Crystal; Symmetry; System; observed; Theory; Remark; Result
HgGeSe (11-20); P3m1; 3.9 Å thick layer; -; HSE06+BSE; -; "binding energy of the lowest direct exciton 0.574 eV; energy of the lowest bright exciton 1.178 eV"
Zr₂TiN; Immm; neutral interstitial H (Hᵢ), 36-atom supercell, referenced to the pure elements; -; PET-OMat-S (machine-learned potential); -; defect formation energy -0.8 eV
Hf₄FeSi; P4/mcc; -; -; SevenNet-l3i5 (machine-learned potential); -; "shear modulus (Hill average) 24.47 GPa; Young's modulus (Hill average) 69.34 GPa; elastic constant C11 177.1 GPa; elastic constant C12 126.5 GPa; elastic constant C13 125.3 GPa; elastic constant C33 150.1 GPa"
Nb2Sn4S6Se5Cl; P3m1; far pair; -; rVV10; doubtful: the average over energy may be far from the value at the Fermi level itself, and can even change the other way; density of states within about 0.4 eV of the Fermi level 0.220 states/eV per atom
YNb2Al4; I4/mmm; neutral Al-on-Nb antisite, 28-atom cell; -; optB88-vdW; doubtful: the average over energy may be far from the value at the Fermi level itself, and can even change the other way; density of states within about 0.4 eV of the Fermi level 0.602 states/eV per atom
CaAu2In2; P-1; Cd substituting for In (5-fold site), 1 in 12; -; PET-OMat-S (machine-learned potential); -; substitution energy 0.1 eV
palladium phosphide sulfide (PdPS); Pbcn; Sb atom occupying a S lattice site (SbS), on 1 of 16 sublattice sites; undoped PdPS (Pbcn): band gap = 1.45 eV; r2SCAN+rVV10+SOC; -; "computed widest gap near the Fermi level 0.225 eV; computed gap between filled and empty levels 0.000 eV"
HfPt₂Cu; I4/mmm; -; -; PET-MAD-S 1.6 (machine-learned potential); without LO-TO splitting; top optical phonon 172 cm-1
Ti₅Sn₃; P6₃/mcm; As atom occupying a Sn lattice site (AsSn), on 1 of 12 sublattice sites; -; r2SCAN+SOC; doubtful: it includes the strain energy of another functional's geometry; substitution energy -1.4 eV
ordered Ga₁.₅Al₁.₅N₂P; P3m1; neutral Ga-on-P antisite (GaP) (site 1 of 2), 36-atom supercell, referenced to the pure elements; -; HSE06; doubtful: it includes the strain energy of another functional's geometry; defect formation energy 2.1 eV
chalcopyrite silver aluminium diselenide; -; Zn atom occupying an Ag lattice site (ZnAg), on 1 of 10 sublattice sites; -; r²SCAN; -; "lattice constant a 5.984 Å; lattice constant c 11.04 Å; mean distance from the doped site to its 4 nearest neighbours 2.551 Å; change in volume per atom 0.369 %"
Nb₂W₃Mo₄ (11-20); P-3m1; 6.7 Å thick layer; -; r2SCAN+SOC; doubtful: it includes the strain energy of another functional's geometry; surface energy 3.2 J/m2
Ti₂TaFe (110); P4/mmm; 10.5 Å thick layer; -; r²SCAN; -; surface energy 2.4 J/m2
Au₂Sb (11-20); P6₃/mmc; 6.2 Å thick layer; -; r²SCAN; -; work function 4.7 eV
Ti₅CuAl₄ (101); P4/mmm; 11.1 Å thick layer; -; LDA; -; density of states within about 0.2 eV of the Fermi level 0.988 states/eV per atom
Mg3CoF8; C2/m; -; -; r²SCAN; -; largest spin moment on one atom 2.769 μB
Sc₄Pt₂CuZn; -; (11-20)-oriented film, approximately 9 Å thick, {110} in cubic notation, with iron replacing the outermost copper; -; HSE12s; -; computed band gap 0.0 eV
M-yttrium orthotantalate (110); -; 4.7 Å thick layer; -; HSE06; -; electron affinity 1.6 eV
HfZr₂Se₂Te₄; Cm; ultrathin sheet, layer count 1; -; r²SCAN; -; ionization energy 4.9 eV
V₂Ru; P-3m1; -; -; r2SCAN+D3(BJ)-ATM+SOC; -; density of states within about 0.2 eV of the Fermi level 0.511 states/eV per atom
Sc₄InGa₂N₇; I4mm; -; -; TASK; -; "computed widest gap near the Fermi level 1.093 eV; computed gap between filled and empty levels 1.093 eV"
RbCuCl3; C2/c; -; -; sX-LDA; -; "computed gap between filled and empty levels 4.267 eV; largest spin moment on one atom 0.778 μB"
ordered YSc₂.₅Ga₀.₅N₄; C222; neutral Sc-site vacancy (VSc) (site 1 of 4), 32-atom simulation cell; -; HSE06; -; "computed widest gap near the Fermi level 1.664 eV; computed gap between filled and empty levels 0.000 eV"
Ti6NbVCo8; I4/mmm; -; -; PBEsol; -; net moment 0.5 μB/atom